Calculated properties

CSi3 in P3m1, uniaxial [0001] strain of -2.4% by PBE → calculated band gap 0.00 eV
ordered ZnS0.5Te0.5 in R3m, ε_biax = +0.8% in the (0001) plane by Stillinger-Weber (force field) (remark: without LO-TO splitting) → highest zone-center phonon frequency 413 cm⁻¹
vanadium niobium oxide (VNbO4) in P21, NM calculation by LDA → density of states within about 0.4 eV of the Fermi level 0.740 states/eV per atom
ScZnInO4 in R3m, +2% biaxial strain in the (0001) plane, other dimensions held by PBE → mean distance to the nearest neighbour 2.082 Å, shortest distance from Zn to its first shell of neighbours 2.013 Å, longest distance from Zn to its first shell of neighbours 2.099 Å
GeSi3C6 in R3m by GFN1-xTB (tight binding) → volume 10.7 Å³ per atom
SnGe7Si2 in R3m, +2.25% biaxial strain in the (0001) plane by GFN1-xTB (tight binding) → volume 25.3 Å³ per atom
α-dirhodium trioxide, ε_biax = -0.8% in the (0001) plane by SevenNet-0+D3(BJ) (machine-learned potential) (remark: without LO-TO splitting) → highest zone-center phonon frequency 525 cm⁻¹
intermetallic RuNi2Al in Fm-3m by PBEsol → density 8.488 g/cm³, mean distance to the nearest neighbour 2.498 Å, lattice constant a 5.770 Å, mean distance from the Ru site to its 8 nearest neighbours 2.498 Å
ordered Cd0.75Hg0.25S in P3m1, ε = +2% along [11-20], all other strain components zero by PBE0@PBE → calculated band gap 2.11 eV
carborundum in P-6m2 by LAK (remark: doubtful: it includes the strain energy of another functional's geometry) → energy relative to the P3m1 structure 1565 meV/atom
RbCdBr3 in P63/mmc by SevenNet-0 (machine-learned potential) → energy relative to the Pm-3m structure -25.87 meV/atom
strontium hafnium tin oxide (Sr2HfSnO6) in P4/mmm by PBE → hole mass (harmonic mean over directions) 1.279 m_e
Si7C3Ge4 in R3m, (0001) plane strained biaxially by -3%, remaining dimensions unchanged by LDA → density of states within about 0.4 eV of the Fermi level 0.169 states/eV per atom
nickel disilicide in I4/mcm, ε_biax = +1.6% in the (001) plane by MACE-MPA-0 (machine-learned potential) → volume 12.9 Å³ per atom [experiment: unstrained NiSi2 (Fm-3m): volume = 13.17 Å³/atom (diffraction)]
BAs in P63/mmc by revPBE (remark: doubtful: it includes the strain energy of another functional's geometry) → energy relative to the zinc blende structure 1003 meV/atom
lithium bismuth niobium oxide (LiBi2NbO6) in Pm, ε_biax = +1% in the (010) plane by PBEsol → longest distance from Li to its first shell of neighbours 2.146 Å, strain normal to the (010) plane -0.810 %
TiMn2 in P63/mmc, +2.4% biaxial strain in the (0001) plane by LDA (VWN) → density of states within about 0.4 eV of the Fermi level 1.411 states/eV per atom, largest spin moment on one atom 0.000 μB
Zn3MgGeO6 in R3m by rigid-ion Morse (force field) → elastic constant C11 107.8 GPa, elastic constant C12 291.8 GPa, elastic constant C13 129.2 GPa, elastic constant C33 219.3 GPa, elastic constant C44 43.03 GPa
intermetallic Co3Cu3Sn2 in Pmm2, ε = -2.25% along [010], all other strain components zero by PBEsol → net magnetic moment 0.23 μB per atom
niobium carbide (Nb5C6) in P63/mcm by r2SCAN → volume 12.0 Å³ per atom
Ti2P4Se in P-6m2 by PBEsol → formation energy -0.07 eV per atom
barium vanadium oxide (Ba5V4O15) in P-3m1 by PBE+U → lattice constant a 5.677 Å, lattice constant c 11.65 Å
TiSiO4 in Cmmm by PBE → mean electron effective mass 0.83 electron masses
In2AlP2Sb in Imm2, -1% uniaxial strain along [001] by r2SCAN → mean electron effective mass 0.10 electron masses
Ag2SeP in R-3m by MACE-MPA-0 (machine-learned potential) → formation energy 0.22 eV per atom
intermetallic EuPd2Ag3 in P6322 by PBE+U → formation energy -0.16 eV per atom
K2TaNbO6 in P4/mmm, at 5 GPa by PBE → calculated smallest direct gap 2.002 eV
zirconium tin telluride (ZrSnTe4), two-dimensional crystal, biaxial in-plane strain ε = +1.6% by PBEsol → energy relative to the unstrained cell 4.118 meV/atom, mean in-plane stress, positive in tension 0.862 N/m
yttrium vanadate in Cmmm, P = 7.5 GPa by WC → calculated smallest direct gap 0.783 eV [experiment: YVO4 (I41/amd) at ambient pressure: band gap = 3.8 eV]
lanthanum scandium aluminum oxide (LaScAl2O6) in R32 by r2SCAN → calculated band gap 4.36 eV
D0a Ni3Nb, ε_biax = +2.4% in the (010) plane by AM05 → density of states within about 0.2 eV of the Fermi level 0.661 states/eV per atom
AlB5N3P3 in Amm2, P = 6 GPa by PBE+D3(BJ) → longest distance from P to its first shell of neighbours 1.892 Å, change in volume -9.488 %